First-principles data

Q: What does LDA give for Cu4Al3 in C2/m (+1% biaxial strain in the (001) plane)?
A: The density of states N(E) averaged over approximately E_F ± 0.2 eV is 0.267 states/eV per atom.

Q: What does PBE give for Zn₆WTi in #123 ((001) biaxial strain, ε = +2%)?
A: The density of states N(E) averaged over approximately E_F ± 0.2 eV is 0.368 states/eV per atom.

Task: estimate the LAK result for MoCaO₃ in #221 (20 GPa).
Answer: density of states N(E) averaged over approximately E_F ± 0.2 eV 0.329 states/eV per atom

Task: estimate the PBEsol result for CoIrRuTa in #47 (uniaxially strained by +1.6% along [100], zero transverse strain).
Answer: density of states N(E) averaged over approximately E_F ± 0.2 eV 0.863 states/eV per atom, average electron speed at the Fermi level 3.898 10⁵ m/s, energy difference ΔE with respect to the unstrained lattice 4.402 meV per atom and axial stress under uniaxial loading (tensile positive) 6.690 GPa

Q: What does rev-vdW-DF2 give for AlBNAs in Cm (on the lattice of AlBNP)?
A: The density of states N(E) averaged over approximately E_F ± 0.2 eV is 0.122 states/eV per atom.

Task: estimate the PBEsol result for Al₂NiNb in #119 (applied [110]–[001] shear of +1.5%).
Answer: density of states N(E) averaged over approximately E_F ± 0.2 eV 0.852 states/eV per atom, average electron speed at the Fermi level 2.901 10⁵ m/s, energy difference ΔE with respect to the unstrained lattice 0.466 meV per atom and shear stress σ_s 0.715 GPa

Q: What does r2SCAN+rVV10 give for VTaO₄ in #65?
A: The density of states N(E) averaged over approximately E_F ± 0.2 eV is 0.341 states/eV per atom, the spin polarization near E_F is 99.83 % and the maximum local spin moment is 1.820 μB.

Q: What does rev-vdW-DF2 give for NbS₂ in #164?
A: The density of states N(E) averaged over approximately E_F ± 0.2 eV is 0.544 states/eV per atom and the average electron speed at the Fermi level is 4.833 10⁵ m/s.

Task: estimate the PBEsol result for hexagonal close-packed Ru (6 GPa).
Answer: density of states N(E) averaged over approximately E_F ± 0.2 eV 0.772 states/eV per atom, average electron speed at the Fermi level 6.730 10⁵ m/s and melting point 2926 K
Measurements on Ru (cph, P63/mmc) at ambient pressure find a melting point of 2310 °C.

Task: estimate the PBE result for BaCaCu2Se4 in P4/mmm (on the lattice of SrCaCu2Se4).
Answer: density of states N(E) averaged over approximately E_F ± 0.2 eV 0.328 states/eV per atom

Q: What does PBEsol give for MoNb in #166?
A: The density of states N(E) averaged over approximately E_F ± 0.2 eV is 0.854 states/eV per atom, the average electron speed at the Fermi level is 5.935 10⁵ m/s and the energy relative to the Cmm2 phase is 336.7 meV per atom.

Q: What does PBE give for AlAuCdO₄ in #160?
A: The density of states N(E) averaged over approximately E_F ± 0.2 eV is 0.300 states/eV per atom.

Task: estimate the PBEsol result for Sc₂TiMg in #25 (8 GPa).
Answer: density of states N(E) averaged over approximately E_F ± 0.2 eV 1.488 states/eV per atom

Task: estimate the rSCAN result for MoNbN₂ in #187 (2.5 GPa).
Answer: density of states N(E) averaged over approximately E_F ± 0.2 eV 0.385 states/eV per atom

Task: estimate the LDA result for NbMoSe2Te2 in P-6m2 (remark: doubtful: the average over energy may be far from the value at the Fermi level itself, and can even change the other way).
Answer: density of states N(E) averaged over approximately E_F ± 0.2 eV 0.804 states/eV per atom

Q: What does LDA give for Bi₂SbGaTe₆ in #8 ((100) biaxial strain, ε = -1.5%) (remark: doubtful)?
A: The density of states N(E) averaged over approximately E_F ± 0.2 eV is 0.170 states/eV per atom.

Q: What does TPSS give for WMoCo6 in P-6m2?
A: The density of states N(E) averaged over approximately E_F ± 0.2 eV is 0.649 states/eV per atom, the spin polarization near E_F is -15.96 % and the maximum local spin moment is 0.408 μB.

Task: estimate the r2SCAN+rVV10 result for LaPd5 in P6/mmm.
Answer: density of states N(E) averaged over approximately E_F ± 0.2 eV 0.797 states/eV per atom, isotropic shear modulus μ (Hill approximation) 49.24 GPa, Young's modulus (Voigt–Reuss–Hill average) 132.9 GPa, single-crystal elastic constant C11 208.3 GPa, single-crystal elastic constant C12 119.9 GPa and single-crystal elastic constant C13 109.6 GPa

Q: What does PBE give for Sn₂NiCu₄Ag in #38 ((100) biaxial strain, ε = +0.5%)?
A: The density of states N(E) averaged over approximately E_F ± 0.2 eV is 0.388 states/eV per atom.

Q: What does PBEsol give for bcc Fe in #229 ((001) biaxial strain, ε = +1%)?
A: The density of states N(E) averaged over approximately E_F ± 0.2 eV is 0.924 states/eV per atom, the average electron speed at the Fermi level is 4.050 10⁵ m/s, the spin polarization near E_F is 47.68 % and the maximum local spin moment is 2.192 μB.
Experimentally, unstrained Fe (Im-3m) has an ordered moment of 2.2 μB (for Fe, by neutron scattering).

Q: What does rSCAN give for delta-HfN ((001) biaxial strain, ε = +0.5%)?
A: The density of states N(E) averaged over approximately E_F ± 0.2 eV is 0.287 states/eV per atom and the average electron speed at the Fermi level is 11.35 10⁵ m/s.

Q: What does optB88-vdW give for Si5C3 in Cm?
A: The density of states N(E) averaged over approximately E_F ± 0.2 eV is 0.100 states/eV per atom.

Task: estimate the r2SCAN result for Al₂PtRh in #123.
Answer: density of states N(E) averaged over approximately E_F ± 0.2 eV 0.382 states/eV per atom and average electron speed at the Fermi level 6.110 10⁵ m/s

Q: What does PBE give for B1 InN (6 GPa)?
A: The density of states N(E) averaged over approximately E_F ± 0.2 eV is 0.012 states/eV per atom.

Q: What does PBE give for SnCdP₂ in #156 ([112̄0] axis strained uniaxially by +0.5%)?
A: The density of states N(E) averaged over approximately E_F ± 0.2 eV is 0.133 states/eV per atom, the energy difference ΔE with respect to the unstrained lattice is 0.129 meV per atom and the axial stress under uniaxial loading (tensile positive) is 0.293 GPa.

Task: estimate the PBE result for OsVLi₂O₆ in #146 (constrained to the Li₂NbOsO₆ lattice).
Answer: density of states N(E) averaged over approximately E_F ± 0.2 eV 0.545 states/eV per atom

Task: estimate the LAK result for WPI in #187.
Answer: density of states N(E) averaged over approximately E_F ± 0.2 eV 0.517 states/eV per atom

Q: What does PBE give for WTaS₂Se₂ in #156 ((0001) biaxial strain, ε = -2.4%)?
A: The density of states N(E) averaged over approximately E_F ± 0.2 eV is 0.443 states/eV per atom.

Q: What does SCAN give for L10 AgAu in #123 ([100] axis strained uniaxially by -1.5%)?
A: The density of states N(E) averaged over approximately E_F ± 0.2 eV is 0.272 states/eV per atom and the average electron speed at the Fermi level is 12.87 10⁵ m/s.

Task: estimate the LAK result for AuLi₂Mg₃ in #164 ((101̄0) biaxial strain, ε = +1.5%).
Answer: density of states N(E) averaged over approximately E_F ± 0.2 eV 0.311 states/eV per atom

Task: estimate the PBEsol result for a sheet of NbSe2 (+2.4% biaxial strain in its plane).
Answer: density of states N(E) averaged over approximately E_F ± 0.2 eV 0.911 states/eV per atom, energy difference ΔE with respect to the unstrained lattice 14.12 meV per atom and mean in-plane stress (σ_xx + σ_yy)/2 (negative in compression) 2.788 N/m

Task: estimate the LDA result for MnO in #12.
Answer: density of states N(E) averaged over approximately E_F ± 0.2 eV 0.574 states/eV per atom, spin polarization near E_F 56.75 % and maximum local spin moment 3.281 μB
When MnO (Fm-3m) is measured, the ordered moment is 4.892 μB (for Mn, bulk).